With DFT-PBE, we obtain for Ga3AlO6 in Cm (at 2 GPa) a volume of 10.6 Å^3/atom.

With PET-OMat-S (machine-learned potential), we obtain for Mn2BiCl in P3m1 (P = 6 GPa) a volume of 18.4 Å^3/atom.

Calculations on CdSnO3 in C2/m (under biaxial strain of -1.6% in the (100) plane) with DFT-PBEsol yield a CBM effective mass of 0.18 mₑ.

Calculations on ScSnGeSbSe5 in P3m1 (+2% equibiaxial strain in (0001), other strain components zero) with r2SCAN0 yield a calculated electronic band gap of 1.69 eV.

With EAM (force field), we obtain for Au3Pd2Cu2Al2 in P3m1 a lowest ω_opt(Γ) (< 0 if imaginary) of 31.36 cm-1.

Calculations on CoIr2 in P-3m1 (under biaxial strain of +1% in the (0001) plane) with PET-OMat-S (machine-learned potential) yield a strain energy of 4.988 meV per atom and a ⟨σ∥⟩ (tension positive) of 5.832 GPa.

With vdW-DF2, we obtain for TiPBr in P-6m2 (under biaxial strain of -0.75% in the (0001) plane) (remark: without LO-TO splitting) a highest Γ-point phonon frequency of 403 cm-1.

With DFT-HSE06, we obtain for seifertite (SiO2) in Pbcn a calculated direct band gap of 7.844 eV. As measured, SiO2 (P42/mnm) has an optical gap of 8.75 eV (single crystal, 290 K, optical absorption threshold).

With DFT-PBEsol, we obtain for AlN in F-43m (+1.6% uniaxial strain along [111]) an a of 4.394 Å, a D_calc of 3.209 g/cm^3, a mean nearest-neighbor separation of 1.899 Å, a smallest first-neighbour distance of nitrogen of 1.899 Å, a longest N bond length in the first coordination shell of 1.914 Å and a mean lateral strain ε_lat of -0.234 %. Measurements on unstrained AlN (hexagonal, P63mc) find a density of 3.26 g/cm³ (theoretical). Measurements on unstrained AlN (zincblende, F-43m) find a = 4.36 Å.

Calculations on Ag2CuIn in Pmm2 with PBE+SOC yield a calculated electronic band gap of 0.00 eV.

Calculations on D023 ZrAl3 in I4/mmm with PBE+SOC yield an average DOS within approximately ±0.2 eV of the Fermi level of 0.272 states/eV per atom.

With DFT-r2SCAN, we obtain for GeBi4Te7 in P-3m1 (P = 2 GPa) a CBM effective mass of 0.07 mₑ. Experimentally, GeBi4Te7 (P-3m1) has an electron mass of 0.27 m_e (conductivity mass, strongly degenerate n-type, reflectivity).

With LAK, we obtain for zinc-blende CdSe in F-43m a calculated direct band gap of 1.212 eV. In the lab, it shows a band gap of 1.7 eV (sphalerite, 300 K, direct).

Calculations on ZrWO5 in Pm (under biaxial strain of -3% in the (100) plane) with DFT-PBEsol yield a longest O bond length in the first coordination shell of 2.184 Å and a strain component in the direction normal to (100) of 1.739 %.

With DFT-PBEsol, we obtain for WReSSe3 in P3m1 an average DOS within approximately ±0.2 eV of the Fermi level of 0.449 states/eV per atom.

Calculations on ordered Hf0.2Zr0.8O2 in I4/m (under biaxial strain of +0.5% in the (100) plane) with DFT-r2SCAN yield a strain energy of 0.880 meV per atom and a ⟨σ∥⟩ (tension positive) of 2.539 GPa.